Q: What does HSE06+D3(BJ) give for AlBiSb₂S₆ in R3m, rhombohedral (remark: doubtful)?
A: The mean electron effective mass is 0.31 m_e.

Task: estimate the DFT-HSE06 result for RuRh4Al5 in P4/mmm (remark: doubtful: it includes the strain energy of another functional's geometry).
Answer: formation energy -1.29 eV/atom

Task: estimate the r2SCAN+SOC result for In₂B₂AsSb₃ in P4̄m2, tetragonal.
Answer: formation energy 0.20 eV/atom

Task: estimate the DFT-r2SCAN result for Ag₂Nb in P6/mmm, hexagonal (at 12 GPa).
Answer: lattice constant a 4.575 Å, lattice constant c 2.649 Å, density 10.67 g/cm³, mean distance to the nearest neighbour 2.644 Å and mean distance from the Ag site to its 11 nearest neighbours 2.814 Å

Task: estimate the DFT-r2SCAN result for Sc₃LuS₄F₄ in I4mm, tetragonal (biaxially strained by +2.25% in the (110) plane).
Answer: strain normal to the (110) plane -1.989 %

Task: estimate the rev-vdW-DF2 result for ZnCaPH in R3̄m, rhombohedral.
Answer: bulk modulus 62 GPa

Q: What does PET-MAD-S 1.6 (machine-learned potential) give for MgHg2SSe2 in Cmc21?
A: The shear modulus (Hill average) is 14.11 GPa, the Young's modulus (Hill average) is 38.65 GPa, the Poisson's ratio (Hill average) is 0.369, the longitudinal speed of sound in a polycrystal is 3.306 km/s, the transverse speed of sound in a polycrystal is 1.504 km/s and the elastic Debye temperature is 167.6 K.

Task: estimate the RPA@PBEsol result for Ni₂PdCu in P2/m, monoclinic (remark: doubtful: it includes the strain energy of another functional's geometry).
Answer: energy of mixing from PdNi and CuNi in the R-3m structure 8.953 meV/atom

Task: estimate the DFT-HSE06 result for Al₄SiGe₃P₄ in Cm, monoclinic (biaxially strained by +2% in the (001) plane, cell otherwise fixed).
Answer: calculated smallest direct gap 1.221 eV

Task: estimate the DFT-r2SCAN result for MoW₂TaP₄ in P6̄m2, hexagonal.
Answer: volume 14.8 Å³/atom

Q: What does HSE12s give for SrSnNb2O8 in C2/m (remark: doubtful)?
A: The hole mass (harmonic mean over directions) is 1.619 m_e.

Q: What does DFT-r2SCAN give for CrInCaF₆ in P312, trigonal?
A: The formation energy is -3.14 eV/atom.

Q: What does DFT-r2SCAN give for Ir₄EuSrGe₄ in Cmmm, orthorhombic?
A: The net magnetic moment is 0.69 μB/atom.

Task: estimate the HISS result for BiLiK₂ in Cmcm, orthorhombic.
Answer: mean electron effective mass 0.15 m_e

Task: estimate the SOGGA result for PtCaSi₂ in P6₃/mmc, hexagonal (remark: doubtful: the average over energy may be far from the value at the Fermi level itself, and can even change the other way).
Answer: density of states within about 0.2 eV of the Fermi level 0.331 states/eV per atom

Q: What does DFT-r2SCAN give for VCdAgSO₃ in P1, triclinic (in the AgZnVSO₃ lattice) (remark: without LO-TO splitting)?
A: The highest zone-center phonon frequency is 866 cm-1.

Q: What does DFT-HSE06 give for K₄H₂ClBr in P2/m, monoclinic (biaxially strained by +3% in the (001) plane, cell otherwise fixed)?
A: The mean distance to the nearest neighbour is 3.073 Å, the shortest distance from K to its first shell of neighbours is 3.010 Å and the longest distance from K to its first shell of neighbours is 3.263 Å.

Task: estimate the DFT-PBEsol result for CuHfY in P4/nmm, tetragonal.
Answer: lowest optical phonon at the zone centre (negative if imaginary) 83.18 cm⁻¹

Q: What does HSE12 give for GaAuTiSc in P4mm, tetragonal?
A: The density of states within about 0.2 eV of the Fermi level is 0.502 states/eV per atom and the mean Fermi velocity is 4.841 10⁵ m/s.

Q: What does DFT-PBEsol give for In₂Cu₂STeSe₂ in C2, monoclinic?
A: The volume is 24.4 Å³/atom.

Task: estimate the DFT (LDA) result for CoB in Pnma, orthorhombic.
Answer: density of states within about 0.2 eV of the Fermi level 0.209 states/eV per atom

Q: What does OFR2 give for Ti₂N in R3̄m, rhombohedral?
A: The formation energy is -1.41 eV/atom.
In experiments on Ti2N (P42/mnm), the formation enthalpy is -397.4 kJ/mol (handbook value quoted as experimental).

Q: What does BLYP give for w-BN in P6₃mc, hexagonal (uniaxial strain ∥ [11̄00]: +1.2%)?
A: The volume is 6.2 Å³/atom.
Experiment gives unstrained BN (F-43m) a volume of 5.91 Å³/atom (diffraction).

Q: What does r2SCAN+D3(BJ) give for AuOCl in P1̄, triclinic?
A: The density is 7.505 g/cm³, the mean distance to the nearest neighbour is 2.095 Å, the lattice constant a is 3.934 Å, the lattice constant b is 4.865 Å, the lattice constant c is 5.762 Å and the mean distance from the O site to its 3 nearest neighbours is 2.313 Å.

Task: estimate the DFT-r2SCAN result for LiTa₂ in P2₁/m, monoclinic (at 5 GPa).
Answer: lowest optical phonon at the zone centre (negative if imaginary) 47.44 cm⁻¹

Q: What does DFT-PBEsol give for BiBaAsO₆ in P312, trigonal (in the SrBiAsO₆ lattice) (remark: without LO-TO splitting)?
A: The highest zone-center phonon frequency is 677 cm-1.

Q: What does r2SCAN+SOC give for PdPt₃ in I4/mmm, tetragonal (biaxially strained by -1.5% in the (001) plane)?
A: The volume is 15.0 Å³/atom.

Q: What does DFT-r2SCAN give for Ag₂Sc₂Ba₂SeS₅ in Cm, monoclinic?
A: The formation energy is -1.76 eV/atom.

Q: What does PBEsol+SOC give for Co₃V in Pm3̄m, cubic?
A: The density of states within about 0.4 eV of the Fermi level is 1.022 states/eV per atom.

Task: estimate the DFT-HSE06 result for SiGe in P63mc.
Answer: lowest optical phonon at the zone centre (negative if imaginary) 43.73 cm⁻¹

Task: estimate the HLE17 result for SnNbZr in I4/mmm, tetragonal.
Answer: density of states within about 0.4 eV of the Fermi level 0.687 states/eV per atom

Task: estimate the rVV10 result for AuSeCl in P1̄, triclinic.
Answer: formation energy -0.25 eV/atom